First-principles data

## ordered Hf0.5Zr0.5 [P-6m2], -4.5% equibiaxial strain in (0001)
r2SCAN meta-GGA results
remark: without LO-TO splitting
maximum zone-center phonon frequency (no LO-TO splitting): 140 cm⁻¹

## Co2SSe [P4mm], on the lattice of Fe2SSe
DFT-LDA results
net spin moment: 0.08 μB per atom

## Zr2Ti3N5 [I4/mmm]
MACE-MPA-0 (machine-learned potential) results
mean atomic volume: 10.8 Å³ per atom

## LiZr4N4Cl4 [R-3m], -0.75% equibiaxial strain in (0001)
PBE+D3(BJ) results
remark: doubtful
DOS near EF (about ±0.4 eV): 0.158 states/eV per atom

## hafnium cobalt nickel germanide (HfCo5NiGe6) [Cmm2], at 10 gigapascals
r2SCAN meta-GGA results
d_max from Hf to its first coordination shell: 3.129 Å

## L12 AuAg3 [Pm-3m]
DFT (PBE) results
bulk modulus K: 102 GPa

## CdHgTe2 [Cm], Cm order with 56% unlike pairs
r2SCAN meta-GGA results
E_f: -0.38 eV/atom

## Ta3Mo3C4 [P3m1], +1.6% biaxial strain in the (0001) plane, other dimensions held
DFT (PBE) results
DOS near EF (about ±0.4 eV): 0.485 states/eV per atom
strain energy: 11.73 meV/atom
average in-plane normal stress (+ tensile, − compressive): 9.490 GPa

## cesium tin sulfide (Cs4SnS4) [P-43m], +1.2% equibiaxial strain in (001)
DFT (PBEsol) results
lowest zone-centre optic mode frequency (negative when imaginary): 25.51 cm⁻¹
ε∞ (isotropic average): 3.819
long-wavelength refractive index n∞ averaged over polarisation directions: 1.954
extraordinary minus ordinary refractive index: 0.015

## barium tin titanium oxide (Ba2SnTiO6) [Fm-3m], -1% equibiaxial strain in (001)
DFT (PBE) results
strain energy: 2.769 meV/atom
average in-plane normal stress (+ tensile, − compressive): -3.047 GPa

## hafnium ruthenium nitride (HfRuN) [Pm]
r2SCAN meta-GGA results
mean distance between the ruthenium site and the 3 closest atoms: 2.112 Å

## RbK2Mn2F7 [I4/mmm], +1.5% biaxial strain in the (001) plane, other dimensions held
DFT (PBE) results
remark: not the ground state; doubtful
directionally averaged hole effective mass (harmonic mean): 1.305 m_e

## W4As3Te2I3 [Pm], constrained to the W4As3Te2Br3 lattice
DFT-LDA results
DOS near EF (about ±0.4 eV): 0.482 states/eV per atom

## C15 EuAl2
r2SCAN meta-GGA results
net spin moment: 2.35 μB per atom

## intermetallic RuCo7 [Cmm2]
DFT (PBE) results
volumetric mass density: 9.482 g/cm³
mean nearest-neighbor separation: 2.484 Å
a-axis lattice constant: 5.049 Å
cell length b: 8.147 Å
c: 4.374 Å
mean distance between the ruthenium site and the 12 closest atoms: 2.524 Å

## TiMo3S8 [P-6m2]
PBE+D3(BJ) results
E_f: -1.07 eV/atom

## sc As
MACE-MPA-0 (machine-learned potential) results
mean atomic volume: 20.2 Å³ per atom
expt.: As (R-3m): volume 21.33 Å³/atom (78 K, diffraction)

## PbNb2O6 [R3], -1% biaxial strain in the (0001) plane
PET-OMAD-S (machine-learned potential) results
remark: doubtful
strain energy: 1.764 meV/atom
average in-plane normal stress (+ tensile, − compressive): -2.135 GPa

## Ge2HfN4 [Cc], +0.5% equibiaxial strain in (100)
DFT-LDA results
calculated direct gap Eg,dir: 1.505 eV

## SSeI4 [Cmmm]
rev-vdW-DF2 results
lowest zone-centre optic mode frequency (negative when imaginary): -150.6 cm⁻¹

## tin tungsten oxide (SnWO5) [Pmc2_1], +1.6% equibiaxial strain in (100)
MACE-MPA-0 (machine-learned potential) results
remark: doubtful: it relaxed to a cell whose proportions differ from the given one's by over 8%
mean atomic volume: 20.4 Å³ per atom

## intermetallic ZrCuAl4 [Cmme]
r2SCAN+SOC results
DOS near EF (about ±0.4 eV): 0.513 states/eV per atom

## NiLiSe2S2 [P2/m], constrained to the NiCuSe2S2 lattice
DFT (PBEsol) results
mean nearest-neighbor separation: 2.261 Å
mean distance between the lithium site and the 6 closest atoms: 2.513 Å

## silver vanadium oxide (Ag3VO4) [I-42m]
DFT (PBE) results
directionally averaged hole effective mass (harmonic mean): 1.500 m_e